First-principles data

## CsKAgSbCl6 in #216
PBE+D3 results
volume per atom: 30 Å³/atom

## WMoTe4 in #59
rev-vdW-DF2 results
volume per atom: 26 Å³/atom

## Mo2S3Se in #12
PBE+D3(BJ) results
volume per atom: 18 Å³/atom

## ScAuSi in P-62m
vdW-DF2 results
volume per atom: 19 Å³/atom
observed: ScAuSi (P-6m2): volume = 17.42 Å³/atom (diffraction)

## Mg3CdHg2Zn2Te8 in #5
DFT (PBE) results
volume per atom: 34 Å³/atom

## AuAlGa in #216
MACE-MPA-0 (machine-learned potential) results
volume per atom: 19 Å³/atom

## CoCrS2Br2 in #25
DFT-LDA results
volume per atom: 19 Å³/atom

## Pd4Si3Ge in #6
PET-OMAD-S (machine-learned potential) results
volume per atom: 15 Å³/atom

## zinc-blende InP
PET-OMAD-S (machine-learned potential) results
volume per atom: 25 Å³/atom
observed: volume = 25.03 Å³/atom (diffraction)

## rutile VO2 in P42/mnm
DFT (PBEsol) results
volume per atom: 10 Å³/atom
observed: volume = 9.77 Å³/atom (diffraction)

## Ca3NSb in Pm-3m
r2SCAN meta-GGA results
volume per atom: 23 Å³/atom
observed: volume = 22.87 Å³/atom (diffraction)

## Ta3B4 in #71
DFT (PBEsol) results
volume per atom: 10 Å³/atom
observed: volume = 10.30 Å³/atom (diffraction)

## As2Sb2SeTe5 in #6
PBE+D3(BJ) results
volume per atom: 28 Å³/atom

## α-Ta2C in #164
DFT (PBEsol) results
volume per atom: 14 Å³/atom
observed: volume = 13.77 Å³/atom (293 K, diffraction)

## MnP-type NiSi
MACE-MPA-0 (machine-learned potential) results
volume per atom: 12 Å³/atom
observed: volume = 12.15 Å³/atom (diffraction)

## MoSeTe in #164
PBE+D2 results
volume per atom: 23 Å³/atom

## AsI3 in R-3
PBE+D3(BJ) results
volume per atom: 36 Å³/atom
observed: volume = 40.19 Å³/atom (diffraction)

## ferroelectric LiTaO3 in #161
SevenNet-0 (machine-learned potential) results
volume per atom: 11 Å³/atom
observed: volume = 10.57 Å³/atom (293 K, diffraction)

## ScSn2SbSe5 in #156
rVV10 results
volume per atom: 27 Å³/atom

## PbBr2 in P-3m1
rev-vdW-DF2 results
volume per atom: 36 Å³/atom
observed: PbBr2 (Pnma): volume = 30.32 Å³/atom (diffraction)

## Dy2TaNbO8 in #3
DFT (PBEsol) results
remark: doubtful: the cells may be in different spin or electronic states, so their differences needn't come from the stated change
volume per atom: 12 Å³/atom

## CdHgTe2 in #31
PBEsol+D3 results
volume per atom: 34 Å³/atom

## NaLiGa2S4 in #82
DFT (PBEsol) results
volume per atom: 22 Å³/atom

## MoWO4 in #187
PET-OMAD-S+D3(BJ) (machine-learned potential) results
volume per atom: 11 Å³/atom